Formula, System, Functional, Computed lowest direct bandgap [eV], lab value
AlN (aluminium nitride), -1.2% axial strain in the [1-100] direction, GW (G0W0@PBE), 5.859, "unstrained AlN (adamantine, P63mc): band gap = 6.2 eV (300 K)"
CaO (calcia), 12 GPa, PBE0@PBE, 6.691, "CaO (Fm-3m) at ambient pressure: smallest direct gap = 7.08 eV (assigned to Γ though others put the least direct gap at X, at an unstated temperature)"